First-principles data

## Mg3NiO4 (Pm-3m, No. 221), bismuth-for-nickel substitution (BiNi), on 1 of 8 sublattice sites
HSE06 results
remark: doubtful: the moment doesn't fit the electron count, so bands are partly filled on this k-mesh
calculated width of the largest electronic gap close to EF: 2.990 eV
calculated HOMO-LUMO energy gap ΔEHL: 0.000 eV
total spin moment per cell: 1.25 Bohr magnetons
maximum local spin moment: 1.624 Bohr magnetons

## BeZnTe2 (Pmc21, No. 26)
r2SCAN results
calculated width of the largest electronic gap close to EF: 2.036 eV
calculated HOMO-LUMO energy gap ΔEHL: 2.036 eV

## Mg3MnN3 (Cmcm, No. 63), neutral vacant magnesium site (VMg) (5-fold site), 28-atom simulation cell
HSE06 results
remark: doubtful
calculated width of the largest electronic gap close to EF: 0.934 eV

## CdHg2SeO6 (P-1, No. 2), nitrogen-for-oxygen substitution (NO) (site 1 of 6), on 1 of 24 sublattice sites
HSE06 results
calculated width of the largest electronic gap close to EF: 2.350 eV
calculated HOMO-LUMO energy gap ΔEHL: 2.350 eV
total spin moment per cell: 1 Bohr magnetons
maximum local spin moment: 0.636 Bohr magnetons

## rutile GeO2, tellurium-for-germanium substitution (TeGe), 12.5% Te doping
HSE06 results
calculated width of the largest electronic gap close to EF: 1.684 eV
calculated HOMO-LUMO energy gap ΔEHL: 1.684 eV
lab value: undoped GeO2 (rutile, P42/mnm): band gap 4.68 eV (10 K, optical absorption)

## MgZn3Si2O8 (C2, No. 5)
r²SCANh results
calculated width of the largest electronic gap close to EF: 4.618 eV
calculated HOMO-LUMO energy gap ΔEHL: 4.618 eV

## ordered Cd0.25Zn0.75O (Pm, No. 6)
HSE06 results
calculated width of the largest electronic gap close to EF: 1.879 eV
calculated HOMO-LUMO energy gap ΔEHL: 1.879 eV
lab value: Cd0.25Zn0.75O (alloy, P63mc): band gap 2.46 eV (film, near-band-edge luminescence)

## KCrS2O8 (P-3, No. 147)
evGW0@r²SCAN results
calculated width of the largest electronic gap close to EF: 6.733 eV
calculated HOMO-LUMO energy gap ΔEHL: 6.733 eV